First-principles data

Ba2 Se5 Zn3 [Cm, no. 8]
functional: r²SCAN
calculated band gap: 1.67 eV

Mn1 Mo3 [P4/nmm, no. 129]
functional: r²SCAN
calculated band gap: 0.00 eV

Mo1 O7 Rh1 Ta1 [P2_1/c, no. 14]
functional: r2SCAN+rVV10
calculated band gap: 0.77 eV

copper metagermanate (CuGeO3) [Pnma, no. 62]
functional: r2SCANh
calculated band gap: 3.09 eV
observed: CuGeO3 (orthorhombic chain germanate, Pmma): band gap = 3.5 eV (optical absorption)